Calculated properties

Task: estimate the GFN1-xTB (tight binding) result for Al1 Ga1 In2 N4 (Cm).
Answer: volume 15 Å^3/atom

Q: What does MACE-MPA-0 (machine-learned potential) give for Ge1 Nb1 O16 Zr6 (C2)?
A: The compression modulus is 199 GPa.

Task: estimate the r2SCAN result for Hf1 O8 Ti3 (Immm) (-0.75% uniaxial deformation along [010]).
Answer: hole effective mass m_h* harmonically averaged over directions 2.341 m0

Q: What does LDA give for C15b MgCu4Sn (under 16 GPa) (remark: doubtful)?
A: The density of states within about 0.2 eV of the Fermi energy is 0.138 states/eV per atom.

Task: estimate the LDA (VWN) result for Mg1 O2 Zn1 (P4/mmm) (-1% uniaxial deformation along [100]).
Answer: theoretical VBM–CBM gap 1.8 eV
When Mg1 O2 Zn1 (alloy, P63mc) is measured, the band gap is 4.5 eV (film).

Q: What does PBE give for Al2 In1 P3 (P3m1)?
A: The elastic stiffness c13 is 38.00 GPa, the elastic stiffness c33 is 148.4 GPa, the elastic stiffness c44 is 35.94 GPa, the Voigt-Reuss-Hill Poisson ratio ν_VRH is 0.265, the estimated Vickers hardness (empirical correlation) is 6.205 GPa and the longitudinal wave velocity of the polycrystalline aggregate is 6.345 km s⁻¹.

Task: estimate the PBE result for As2 Mn1 Ni1 (P-3m1) ((0001)-plane biaxial strain: -3.6%, cell clamped out of plane) (remark: not the ground state; doubtful).
Answer: strain energy 29.94 meV atom⁻¹

Task: estimate the PBE result for Fe2 S3 (R-3c) ((0001)-plane biaxial strain: +1.6%, cell clamped out of plane).
Answer: ⟨d_NN⟩ 2.269 Å, minimum first-shell distance around Fe 2.269 Å and longest Fe bond length in the first coordination shell 2.286 Å

Task: estimate the PBEsol+D3(BJ) result for Cs4 S4 Se1 (P-43m).
Answer: theoretical min. direct gap 1.549 eV

Task: estimate the r2SCAN result for MgZn2O3 (P63mc) (at 6 GPa).
Answer: volume 11 Å^3/atom

Q: What does SevenNet-0 (machine-learned potential) give for zincblende GaAs ((001)-plane biaxial strain: +3%, cell clamped out of plane) (remark: without LO-TO splitting)?
A: The highest-frequency Γ mode without LO–TO splitting is 207 cm-1.
As measured, unstrained GaAs (F-43m) has a highest zone-centre phonon of 269.1 cm⁻¹ (polycrystal, 295 K, micro-Raman).

Q: What does GFN1-xTB (tight binding) give for SnSi5C4Ge2 (P3m1) (+0.5% biaxial strain in the (10-10) plane)?
A: The density of states within about 0.4 eV of the Fermi energy is 0.096 states/eV per atom, the strain energy is 0.692 meV atom⁻¹ and the half-trace of the in-plane stress tensor (compression negative) is 1.294 GPa.

Q: What does PET-MAD-S 1.6+D3(BJ) (machine-learned potential) give for Ca3 F8 Mg1 (Cmmm) (under biaxial strain of -1% in the (010) plane)?
A: The strain energy is 1.664 meV atom⁻¹ and the half-trace of the in-plane stress tensor (compression negative) is -2.111 GPa.

Q: What does HSE06@PBE give for La2 O5 Re1 (I4/m) (-1.5% uniaxial deformation along [110])?
A: The theoretical min. direct gap is 2.227 eV.

Task: estimate the HSE06+D3(BJ) result for an ultrathin sheet of Ga1 In1 Sb2 Te6 (remark: doubtful: the step to a band edge, which was taken from another method's bands, may not hold here).
Answer: EA 4.4 eV

Q: What does PET-OMAD-S+D3(BJ) (machine-learned potential) give for Al3 As3 Ga2 P2 (Imm2)?
A: The volume is 21 Å^3/atom.

Q: What does r2SCAN give for WSnTe4 (P-6m2) (remark: doubtful: it includes the strain energy of another functional's geometry)?
A: The E_form is 0.1 eV/atom.

Q: What does r2SCAN give for CsRbPdIBr5 (Imm2) (+1.5% shear strain between [010] and [100])?
A: The theoretical min. direct gap is 0.503 eV.

Task: estimate the PBEsol result for Mo3 P1 (I-42m) (-0.75% uniaxial deformation along [001]).
Answer: theoretical VBM–CBM gap 0.0 eV
In experiments on unstrained Mo3 P1 (I-42m), the band gap is 0 eV (a metal, no gap).

Q: What does vdW-DF-cx give for hcp Cu (P63/mmc)?
A: The density of states within about 0.2 eV of the Fermi energy is 0.312 states/eV per atom and the Fermi-surface average of v_F is 10.27 10⁵ m/s.

Task: estimate the PET-OMat-S (machine-learned potential) result for C54-TiSi2 (-1% uniaxial deformation along [001]).
Answer: strain energy 1.619 meV atom⁻¹ and σ (uniaxial, tension positive) -3.665 GPa

Task: estimate the PBEsol result for Bi1 Cs1 Mo2 O8 (P-3m1) (lattice parameters set to CsInMo2O8 values).
Answer: electron effective mass 1.23 m0

Q: What does PET-OMAD-S (machine-learned potential) give for Cr3 Ge1 (Pm-3n) (under biaxial strain of +2% in the (001) plane)?
A: The volume is 12 Å^3/atom.

Task: estimate the PBEsol result for Hf1 O8 Pb1 Si2 (Imm2) (under 5 GPa).
Answer: electron effective mass 0.29 m0

Task: estimate the LDA result for Pb1 Se1 Sn2 Te2 (P3m1).
Answer: compression modulus 48 GPa

Q: What does PBE give for Cd1 Mg1 O4 Zn2 (Amm2) (-1% uniaxial deformation along [100])?
A: The a is 3.321 Å, the b is 8.029 Å, the c-axis length is 8.402 Å, the D_calc is 4.914 g/cm^3, the ⟨d_NN⟩ is 2.012 Å and the minimum first-shell distance around Zn is 1.992 Å.

Task: estimate the PBEsol result for Cl1 Rb1 (Fm-3m) (lattice parameters set to RbBr values).
Answer: ⟨d_NN⟩ 3.423 Å and average distance from the Cl site to its 6 nearest neighbors 3.423 Å

Q: What does PET-OMAD-S (machine-learned potential) give for Mo2GaC MAX phase (P63/mmc) (+1.2% biaxial strain in the (0001) plane)?
A: The strain energy is 2.312 meV atom⁻¹ and the half-trace of the in-plane stress tensor (compression negative) is 2.383 GPa.

Task: estimate the r2SCAN result for ZrMo3Te8 (Pm) (+2.4% uniaxial strain along [001], other dimensions held).
Answer: density of states within about 0.4 eV of the Fermi energy 0.496 states/eV per atom

Task: estimate the PBE result for Al1 N4 Ti3 (C2/m).
Answer: volume 9 Å^3/atom

Q: What does EAM (force field) give for Mo3 Pd1 (Pm-3m) (lattice parameters set to Mo3Ni values)?
A: The compression modulus is 150 GPa.

Q: What does r2SCAN give for HfVNb2N4 (Pmm2)?
A: The theoretical VBM–CBM gap is 0.0 eV.